How well do first-principles methods describe NdAlGe (I41md)?

### Lattice constant a
| source | value | notes |
|---|---|---|
| r2SCAN+rVV10 | 4.25 Å | calculated |
| HSE06+D3 | 4.182 Å | calculated |
| PBE+D3 | 4.214 Å | calculated |
| SCAN | 4.243 Å | calculated |
| LAK | 4.313 Å | calculated |
| GGA-PBEsol | 4.211 Å | calculated |
| B3LYP | 4.321 Å | calculated |
| optB86b-vdW | 4.24 Å | calculated |
| r²SCAN | 4.267 Å | calculated |
| HSE | 4.259 Å | calculated |
| GGA-PBE | 4.272 Å | calculated |
| optB88-vdW | 4.27 Å | calculated |
| PBE0 | 4.253 Å | calculated |
| LDA | 4.164 Å | calculated |
| expt. | 4.226 Å | tetragonal LaPtSi type, 20 K, neutron powder diffraction |
| expt. | 4.231 Å | tetragonal LaPtSi type, 173 K, single crystal x-ray diffraction |
| expt. | 4.224 Å | tetragonal LaPtSi type, 4.8 K, single crystal neutron diffraction |
| expt. | 4.236 Å | LaPtSi-type tetragonal, 300 K, powder XRD |

### Net moment
| source | value | notes |
|---|---|---|
| LAK | 1.125 μB/atom | calculated |
| GGA-PBE | 1.157 μB/atom | calculated |
| WC | 1.168 μB/atom | calculated |
| MS2 | 1.097 μB/atom | calculated |
| LDA | 1.165 μB/atom | calculated |
| expt. | 0.9367 μB | saturation moment per atom, tetragonal LaPtSi type, 1.8 K, high-field magnetisation |
| expt. | 0.9333 μB | saturation moment per atom, noncentrosymmetric tetragonal I4_1md, single crystal, in a saturating field, 2 K, magnetometry |
| expt. | 0.9667 μB | saturation moment per atom, LaPtSi-type tetragonal, single crystal, in a saturating field, 2 K, magnetisation |

### Lattice constant c
| source | value | notes |
|---|---|---|
| LAK | 14.77 Å | calculated |
| AM05 | 14.66 Å | calculated |
| r2SCANh | 14.62 Å | calculated |
| HSE | 14.65 Å | calculated |
| r2SCAN+D3 | 14.61 Å | calculated |
| GGA-PBEsol | 14.65 Å | calculated |
| revTPSS | 14.67 Å | calculated |
| revPBE+D3 | 14.63 Å | calculated |
| LDA | 14.62 Å | calculated |
| GGA-PBE | 14.76 Å | calculated |
| r2SCAN+rVV10 | 14.64 Å | calculated |
| r²SCAN | 14.66 Å | calculated |
| HSE06+D3 | 14.48 Å | calculated |
| PBE0 | 14.64 Å | calculated |
| expt. | 14.636 Å | tetragonal LaPtSi type, 173 K, single crystal x-ray diffraction |
| expt. | 14.624 Å | tetragonal LaPtSi type, 4.8 K, single crystal neutron diffraction |
| expt. | 14.657 Å | LaPtSi-type tetragonal, 300 K, powder XRD |